At the DFT (PBEsol) level, D019 MoCo3 in P63/mmc (remark: without LO-TO splitting) shows a top zone-centre optical mode of 303 1/cm.
At the AM05 level, Ca2SF2 in #164 (+3% [0001]/[1-100] shear strain) (remark: without LO-TO splitting) shows a top zone-centre optical mode of 330 1/cm.
At the BEEF-vdW level, MgPt2Al in #123 (fixed MgAu2Al cell) (remark: without LO-TO splitting) shows a top zone-centre optical mode of 240 1/cm.
At the DFT (r2SCAN) level, Ca2ScNbO6 in Fm-3m (remark: without LO-TO splitting) shows a top zone-centre optical mode of 903 1/cm.
At the r2SCAN+D3(BJ) level, 1T-TaSe2 in P-3m1 (remark: without LO-TO splitting) shows a top zone-centre optical mode of 269 1/cm.
According to DFT (PBEsol), Cs2TlInCl4 in P2/m (on the lattice of Cs2TlInBr4) (remark: without LO-TO splitting) has a top zone-centre optical mode of 122 1/cm.
According to DFT (r2SCAN), Mg3BAsO3 in P63/mmc (remark: without LO-TO splitting) has a top zone-centre optical mode of 1385 1/cm.
As measured, unstrained BaO2 (I4/mmm) has a highest zone-centre phonon of 843 cm⁻¹ (powder, Raman). At the DFT (PBEsol) level, tetragonal BaO2 in #139 (+0.75% axial strain in the [001] direction) (remark: without LO-TO splitting) shows a top zone-centre optical mode of 913 1/cm.
According to DFT (PBEsol), Y4Ru3Pd in P4/mmm (remark: without LO-TO splitting) has a top zone-centre optical mode of 226 1/cm.
According to DFT (r2SCAN), Mg2HgZn2S5 in #160 (fixed Mg2HgZn2Se5 cell) (remark: without LO-TO splitting) has a top zone-centre optical mode of 331 1/cm.
At the DFT (PBEsol) level, KAgF6 in #166 (P = 1.5 GPa) (remark: without LO-TO splitting) shows a top zone-centre optical mode of 624 1/cm.
At the MACE-MPA-0 (machine-learned potential) level, La3RuZn2 in P4/mmm (remark: without LO-TO splitting) shows a top zone-centre optical mode of 108 1/cm.
At the DFT (PBEsol) level, InAl3N3As in #160 (remark: doubtful: the k-mesh, or the interpolation on it, may be too coarse; without LO-TO splitting) shows a top zone-centre optical mode of 730 1/cm.
According to PET-MAD-S 1.6+D3(BJ) (machine-learned potential), Cs2YLuS4 in #164 (remark: without LO-TO splitting) has a top zone-centre optical mode of 315 1/cm.
At the MACE-MPA-0 (machine-learned potential) level, Sr2RuHgO6 in #12 (remark: without LO-TO splitting) shows a top zone-centre optical mode of 623 1/cm.
According to SevenNet-0 (machine-learned potential), hcp Al (+0.8% axial strain in the [0001] direction) (remark: without LO-TO splitting) has a top zone-centre optical mode of 224 1/cm.